trigonal GaInPSb (11-20) (space group P3m1), slab thickness = 8.5 Å by PBE → VBM depth below vacuum 4.84 eV
monoclinic NbTiGeSi3 (space group C2) by PBEsol → near-Fermi-level density of states (DOS, window half-width ≈ 0.2 eV) 0.268 states/eV per atom
tetragonal Cr2WNbN2 (1 0 0) (space group P4/nmm), slab thickness = 6.0 Å by SevenNet-l3i5 (machine-learned potential) → surface energy per unit area 2.52 J/m²
AuBr, Te substituting for Br in a sheet, 25% Te by r²SCAN (remark: doubtful: the cells may differ in a second way, such as a distortion that only some of them made, so their differences needn't come from the stated change) → WF 5.48 eV
orthorhombic PtZrSi2 (space group Pmc21), neutral vacant platinum site, 32 atoms per supercell, pure elements as reference by PBEsol → ΔE_f 2.47 eV
monoclinic Al4GeO8 (0 0 1) (space group C2/m), slab thickness = 7.6 Å by PBE → VBM depth below vacuum 6.59 eV
CuInSe2 (space group R3m) by PBEsol → lattice parameter along the a axis 4.079 Å, unit cell dimension c 20.01 Å, ρ 5.811 g/cm³, mean nearest-neighbour distance 2.450 Å, shortest nearest-neighbor distance 2.388 Å [experiment: CuInSe2 (chalcopyrite, I-42d): density = 5.77 g/cm³]
tetragonal zirconium trialuminide, yttrium-on-zirconium substitution, with 12.5% yttrium by r²SCAN → near-Fermi-level density of states (DOS, window half-width ≈ 0.4 eV) 0.242 states/eV per atom
rhombohedral SbScSe2Te (space group R3m), free-standing 2D crystal, 1L by PBE+D3(BJ) → mean nearest-neighbour distance 2.805 Å, thickness d from the bottommost to the topmost atom 6.774 Å, lattice parameter along the a axis 3.990 Å
cubic palladium ditelluride (PdTe2) (space group Pa-3), neutral vacant tellurium site, 24-atom supercell, Te-rich conditions by PBEsol (remark: doubtful) → ΔE_f 1.90 eV
Ni2GeSi (space group P21), (100) surface, 9.1 Å film by PBE (remark: doubtful: it includes the strain energy of another functional's geometry) → surface energy per unit area 0.33 J/m²
orthorhombic MoW (1 0 0) (space group Cmmm), slab thickness = 6.3 Å by PBEsol → mean nearest-neighbour distance 2.591 Å, slab thickness between the outermost nuclei 4.399 Å, shortest nearest-neighbor distance 2.590 Å
Cs2FI (space group P4/mbm), (100) surface, 13.1 Å film by PBEsol → surface energy per unit area 0.14 J/m²
orthorhombic antimony triselenide (Sb2Se3) (space group Pnma), free-standing 2D crystal, 1L by LDA → VBM depth below vacuum 5.24 eV [experiment: Sb2Se3 (orthorhombic, Pbnm setting, Pnma): ionisation energy = 5.13 eV ((100) face, XPS valence band edge and secondary electron cut-off)]
ZrTiSi2 (space group P21/m), (100) surface, 10.3 Å film by PBEsol → near-Fermi-level density of states (DOS, window half-width ≈ 0.2 eV) 0.579 states/eV per atom
rhombohedral NbTaNa2O6 (space group R3) by revPBE → formation energy per atom -2.53 eV/atom
PbSb2O6-type SrSb2O6 (space group P-31m), neutral Li interstitial, 27-atom cell, from the pure elements by RPBE (remark: doubtful: it includes the strain energy of another functional's geometry) → ΔE_f -0.62 eV
trigonal Al2PSb (space group P3m1) by PBE → lattice parameter along the a axis 4.129 Å, unit cell dimension c 6.825 Å, ρ 3.406 g/cm³, mean nearest-neighbour distance 2.470 Å, mean interatomic distance between phosphorus and its 4 nearest neighbouring atoms 2.459 Å
epsilon-titanium hydride (1 0 1), slab thickness = 10.1 Å by PBE (remark: doubtful: it includes the strain energy of another functional's geometry) → surface energy per unit area 1.23 J/m²
hexagonal Nb4TaN5 (space group P-6m2), bismuth-on-niobium substitution (site 1 of 2), with 25% bismuth by PBE → near-Fermi-level density of states (DOS, window half-width ≈ 0.4 eV) 0.315 states/eV per atom
rhombohedral ZnCdS2 (space group R3m), aluminum-on-zinc substitution (site 2 of 2), 1/8 substitution by LDA (remark: doubtful: it includes the strain energy of another functional's geometry) → substitution energy 0.50 eV
Mo4Se7S (space group R3m), sheet, 2 layers by LAK (remark: doubtful) → CBM depth below vacuum 3.87 eV
fcc palladium by PBEsol → volume per atom 14.6 Å³ per atom [experiment: volume = 14.75 Å³/atom (diffraction)]
trigonal NbSiC2 (space group P3m1), scandium-on-niobium substitution (site 2 of 2), 1/8 substitution by r²SCAN → lattice parameter along the a axis 3.220 Å, unit cell dimension c 10.98 Å, average of the 4 shortest interatomic distances from the doping site 2.143 Å, volume change per atom 0.615 %
hexagonal VGaC2 (space group P63mc) by PBEsol → volume per atom 12.0 Å³ per atom
orthorhombic GaPd2 (space group Pnma) by PBE → volume per atom 15.0 Å³ per atom [experiment: volume = 14.54 Å³/atom (diffraction)]
CoAuSi2 (space group Pmc21) by SevenNet-0 (machine-learned potential) → formation energy per atom -0.31 eV/atom
hexagonal MoWS2Se2 (space group P-6m2), arsenic-on-sulfur substitution, 1/8 substitution by PBE+D3(BJ) → substitution energy 1.91 eV
cubic rubidium auride (RbAu) (space group Pm-3m), (1 1 0) surface plane, slab thickness = 11.9 Å by TPSS → VBM depth below vacuum 3.48 eV
trigonal Al3Ga5As8 (space group P3m1), neutral arsenic-on-aluminum antisite defect (site 3 of 3), 48 atoms per supercell, pure elements as reference by PBE → ΔE_f 2.10 eV
monoclinic hafnium titanate (HfTiO4) (space group C2/m) by PBEsol → mean interatomic distance between titanium and its 6 nearest neighbouring atoms 1.964 Å
trigonal Al3Ti3Si2C4 (space group P3m1), neutral vacant silicon site (site 2 of 2), 48 atoms per supercell, pure elements as reference by PET-OMAD-S (machine-learned potential) → ΔE_f 1.16 eV